First-principles data

compound	space group	case	method	remark	result	measured
Y3ScO6	Cmc21	Mg on Sc's site, in the growth that favours it most	r²SCAN with HSE06 band edges	-	defect formation energy of the +1 charge state for E_F at the valence band edge 0.73 eV; defect formation energy of the 0 charge state for E_F at the valence band edge 1.22 eV; defect formation energy of the -1 charge state for E_F at the valence band edge 2.21 eV	-
tetragonal ZnCa2N2	I4/mmm, tetragonal	antisite zinc on the nitrogen sublattice	DD-RSH-CAM	further charges may be stable	(3+/+) transition level above the valence band 0.99 eV; (3+/+) transition level below the conduction band 1.11 eV; (+/0) donor level above the valence band 1.45 eV; (+/0) donor level below the conduction band 0.65 eV	-
m-hafnium(IV) oxide	-	carbon atom occupying an oxygen lattice site complexed with a tantalum atom occupying a hafnium lattice site	HSE06	the host may rearrange around C_O–Ta_Hf(+5); C_O–Ta_Hf(+5) may not be converged	net spin magnetic moment m_s at defect charge +5 0 μ_B	-
Ru0.75Re0.25	P6_3/mmc, hexagonal	random alloy	r2SCAN	-	mixing enthalpy ΔH_mix -50.4 meV per atom; symmetric Margules parameter W -0.269 eV per shared site; crystallographic density D_x 14.74 g/cm³; departure of the cell volume from Vegard's law (positive if larger) -0.1 %	-
trigonal PtP2O6F2	P-3, trigonal	(01-13)-oriented surface, F-terminated, with half a plane of O, P, O, O, F, Pt and O beneath	r²SCAN+rVV10	-	displacement of surface fluorine atoms away from the middle of the slab -0.09 Å	-
beta-lithium orthophosphate	-	zinc atom occupying a lithium lattice site, site 4b, x/a = 0.25, y/b = 0.33, z/c = 0.5	r²SCAN with HSE06 band edges	further charges may be stable	ZPL position for hole capture by a center of charge -1 6.04 eV; Franck–Condon relaxation energy on hole trapping by the -1 charge state 1.61 eV; average vibrational quantum for hole capture by a center of charge -1 62 meV; lower limit of the Huang-Rhys parameter for hole capture at q = -1 26.1; classical barrier ΔE_b for non-radiative hole capture in the -1 charge state 3.04 eV; emission peak energy for radiative hole capture in charge state -1 4.43 eV	-
orthorhombic YLaTe3	Cmcm, orthorhombic	antisite lanthanum on the yttrium sublattice, at the allowed chemical potentials that minimize its formation energy	r²SCAN+rVV10 with HSE06 band edges	-	ΔH_f (E_F = E_VBM + E_g/2) 0.48 eV	-
tetragonal silver tetrathiotungstate	P-42m, tetragonal	-	r²SCAN+rVV10	-	depth of the monolayer valence band maximum below the vacuum level 5.75 eV; monolayer EA 4.12 eV; monolayer thickness excluding van der Waals radii 2.76 Å; relaxation strain of the exfoliated layer 0.3 %; interlayer d-spacing of the bulk 5.28 Å; min. interlayer contact length 3.55 Å	-
inverse spinel dizinc stannate	Imma, orthorhombic	oxygen interstitial, at the allowed chemical potentials that minimize its formation energy	r²SCAN with HSE06 band edges	-	defect formation energy of the +1 charge state for E_F at the valence band edge 2.08 eV; defect formation energy of the 0 charge state for E_F at the valence band edge 3.20 eV; defect formation energy of the -1 charge state for E_F at the valence band edge 6.15 eV; defect formation energy of the -2 charge state for E_F at the valence band edge 8.97 eV	-
monoclinic C6H5Br3Se	C2/c, monoclinic	(110)-oriented surface, H-terminated, with H2Br2 beneath, from the bulk band edges	HSE06	-	E_vac − E_VBM 6.89 eV	-
cubic calcium difluoride	-	vanadium atom occupying a calcium lattice site	DD-RSH-CAM	-	ZPL position for hole capture by a center of charge 0 7.90 eV; Franck–Condon relaxation energy on hole trapping by the 0 charge state 2.37 eV; average vibrational quantum for hole capture by a center of charge 0 47 meV; lower limit of the Huang-Rhys parameter for hole capture at q = 0 50.8; classical barrier ΔE_b for non-radiative hole capture in the 0 charge state 3.23 eV; emission peak energy for radiative hole capture in charge state 0 5.54 eV	-
BeSiAsP	I212121	O on P's site, in the growth that favours it most	r²SCAN with HSE06 band edges	-	defect formation energy of the +1 charge state for E_F at the valence band edge 2.31 eV; defect formation energy of the -1 charge state for E_F at the valence band edge 4.63 eV; defect formation energy of the -2 charge state for E_F at the valence band edge 7.04 eV	-
hexagonal vanadium(II) selenide	P6_3/mmc, hexagonal	(10-12)-oriented surface, Se-terminated, with 2 V beneath	r2SCAN	-	V magnetic moment (topmost sites, within atomic spheres) 2.37 μ_B	-
orthorhombic distrontium stannate	Cmce, orthorhombic	antisite tin on the strontium sublattice	r²SCAN with HSE06 band edges	further charges may be stable	no-phonon line energy for electron trapping by the defect in charge state +1 2.55 eV; reorganisation energy λ for electron capture by a centre of charge +1 1.21 eV; mean phonon energy ħω for electron capture at q = +1 50 meV; Huang–Rhys factor (lower bound) for electron capture in the +1 charge state 24.1; configuration-coordinate crossing-point barrier for electron capture by the +1 charge state 0.37 eV; luminescence band maximum for radiative capture of an electron by the defect with charge +1 1.34 eV	-
cubic indium(II) telluride	Fm-3m, cubic	(110)-oriented surface, terminated by half a plane of InTe, with InTe beneath	r²SCAN+rVV10	-	surface formation energy 0.48 J/m2	-
GdYTi2O7	Fd-3m, cubic	random alloy	r2SCAN	-	average magnitude of the local Gd spin moment (atomic spheres) 6.83 μ_B	-
SrMo0.75Cr0.25O4	I4_1/a, tetragonal	random alloy	HSE06	-	theoretical band-gap energy 4.22 eV	-
Rb2CdCl4	I4/mmm	interstitial Rb, in the growth that favours it most	r²SCAN+rVV10 with HSE06 band edges	further charges may be stable	defect formation energy of the +1 charge state for E_F at the valence band edge -2.24 eV	-
monoclinic sodium zinc orthophosphate	P2_1/c, monoclinic	sodium vacancy, at the allowed chemical potentials that minimize its formation energy	r²SCAN with HSE06 band edges	further charges may be stable	defect formation energy of the 0 charge state for E_F at the valence band edge 1.39 eV; defect formation energy of the -1 charge state for E_F at the valence band edge 3.18 eV	-
trigonal MoWS4	P-3m1, trigonal	molybdenum vacancy, at the allowed chemical potentials that minimize its formation energy	r²SCAN+rVV10 with HSE06 band edges	-	ΔH_f (E_F = E_VBM + E_g/2) 4.09 eV	-
carlfriesite (CaTe3O8)	-	-	r2SCAN	-	volume per atom 13.5 Å³ per atom	volume 13.37 Å³/atom (diffraction)
trigonal Cu2CaS2	P-3m1, trigonal	-	r2SCAN	-	E_form -1.10 eV atom⁻¹	-
monoclinic NiCuF4	P2_1/c, monoclinic	(001)-oriented surface, F-terminated, with F and CuNi beneath	r²SCAN+U	-	theoretical surface gap 1.37 eV	-
Cu10Hg3Zn2Sn5S20	C2	(20-1) surface, ending in CuS (out of CuS2) over Sn, CuS2 and Hg, from the bulk band edges	r2SCAN	-	electron affinity (EA) 5.25 eV	-